LDA predicts that hexagonal ordered W$_{0.5}$Mo$_{0.5}$PBr (P$\bar{6}$m2) (at 2 GPa) has a computed E$_{g}$ of 0.00 eV. SevenNet-0+D3(BJ) (machine-learned potential) predicts that hexagonal ordered W$_{0.75}$Mo$_{0.25}$S$_{2}$ (P$\bar{6}$m2) has a volume per atom of 17.3 Å3/atom. PBEsol predicts that RhCuAl4 (I422) has a density of states within about 0.2 eV of the Fermi energy of 0.413 states/eV per atom. PET-MAD-S 1.6 (machine-learned potential) gives zinc-blende HfN (+1% (110) biaxial strain) a volume per atom of 14.8 Å3/atom. As measured, unstrained HfN (Fm-3m) has a volume of 11.53 Å³/atom (diffraction). r2SCAN predicts that a sheet of CdF2 (+1.6% uniaxial strain along a shortest lattice vector) has a CBM effective mass of 0.54 m_0. PBE predicts that trigonal ordered Na$_{0.5}$Li$_{0.5}$HgTe (P$\bar{3}$m1) has a density of states within about 0.2 eV of the Fermi energy of 0.426 states/eV per atom. GW (G₀W₀@PBEsol) gives cubic Al$_{4}$P$_{3}$N (P$\bar{4}$3m) a computed direct gap E$_{g}$,dir of 1.466 eV. r2SCAN predicts that hexagonal LuCo$_{3}$P$_{2}$ (lutetium cobalt phosphide) (P6/mmm) (at the lattice parameters of HfCo$_{3}$P$_{2}$) has a magnetic moment per atom of 0.02 Bohr magnetons per atom. GFN1-xTB (tight binding) predicts that stage-2 lithiated graphite (LiC$_{12}$) has a volume per atom of 8.5 Å3/atom. PET-OMAD-S (machine-learned potential) predicts that InBP2 (R3m) (remark: without LO-TO splitting) has a highest optical phonon frequency at Γ of 700 cm-1. GFN1-xTB (tight binding) gives rock-salt InN (Fm-3m) (+1.5% uniaxial strain along [001]) a strain energy of 2.878 meV per atom and a stress along the uniaxial loading direction (positive for tension) of 3.953 GPa. PBEsol gives orthorhombic Si$_{2}$C$_{3}$ (Imma) (at 6 GPa) a longest center-to-vertex distance in the C coordination polyhedron of 1.713 Å and a volumetric strain of -2.601 %.